Simulation summary

LiMn(CO3)2 (P-1, #2); r2SCAN+U; volume: 9.3 Å³/atom
Nb6IrSi (C2, #5); r²SCAN; formation energy: -0.33 eV/atom
La3SbSe3 (C2); r2SCAN+rVV10, from the elastic constants; longitudinal sound speed of a polycrystal: 4.14 km/s; shear sound speed of a polycrystal: 2.33 km/s; Debye temperature from the elastic constants: 253 K
CsBa2Ta3O10 (Amm2, #38); HSE06; calculated least direct gap: 3.51 eV
MgAl2O(BO3)2 (R-3c, #167); the Bethe-Salpeter equation (on r2SCAN's bands); binding energy of the lowest singlet exciton by the Bethe-Salpeter equation: 1.360 eV; height of the first bright exciton above the lowest singlet: 0.000 meV; separation of the lowest singlet from the first that isn't dark: 0.000 meV; total oscillator strength of the first bright exciton: 1.27 per nm³; best-polarised oscillator strength of the first bright exciton: 1.9 per nm³; height of the lowest singlet exciton above the lowest triplet: 273.8 meV
Mg4ZnO5 (R-3m, #166); the Bethe-Salpeter equation (on r2SCAN's bands); binding energy of the lowest singlet exciton by the Bethe-Salpeter equation: 0.673 eV; height of the first bright exciton above the lowest singlet: 609 meV; height of the lowest singlet exciton above the lowest triplet: 103.6 meV
Mn2CoCuSb2 (I-42d, #122); r²SCAN; net magnetic moment: 1.34 μB/atom
cubic perovskite EuNbO3; PBE; volume: 13.3 Å³/atom; vs measured: EuNbO3 (Imma): volume 12.99 Å³/atom (300 K, diffraction)
Nb2Se3 (P21/m); r²SCAN; volume: 20.6 Å³/atom; vs measured: volume 20.02 Å³/atom (diffraction)
YHTe (P6_3/mmc, #194); PBE; net magnetic moment: 0.00 μB/atom
AlN2Cl3 (P6_3mc, #186); r2SCAN+D4; lattice energy: 52.2 kJ/mol
Mn2FeF6 (C2/m, #12); r2SCAN+U; largest atomic moment: 4.26 μB; magnetisation: 0.62 T; lead of parallel spins over the best other order: -24 meV per magnetic atom
Ni6Be3Si2 (R-3m); r²SCAN; volume: 9.7 Å³/atom
Cd2CrO4 (Fd-3m); PBE; net magnetic moment: 0.00 μB/atom
Th2CCl2 (P-3m1, #164); r2SCAN+rVV10; formation energy: -1.67 eV/atom
La3Pd4Ga7 (Immm, #71); r²SCAN; volume: 19.5 Å³/atom
Na2O (P4/nmm, #129), start: HSE06; GW (G₀W₀@HSE06); calculated band gap: 4.85 eV
K2SrP6 (R-3m, #166); LAK; density: 2.37 g/cm³
TlMgBr3 (Pnma, #62); HSE06; calculated band gap: 3.30 eV
CaLa3CI3 (P-31m, #162); r2SCAN+rVV10; formation energy: -1.09 eV/atom
Na3Sb5O13 (R3m, #160); r²SCAN; formation energy: -1.70 eV/atom
Ce3O3Br2 (P4/nmm); r2SCAN+rVV10; net magnetic moment: 0.50 μB/atom
BaPd(CO3)2 (R-3, #148); r²SCAN; formation energy: -1.67 eV/atom
U2CoOs (C2), no spin; r²SCAN; bulk modulus: 220 GPa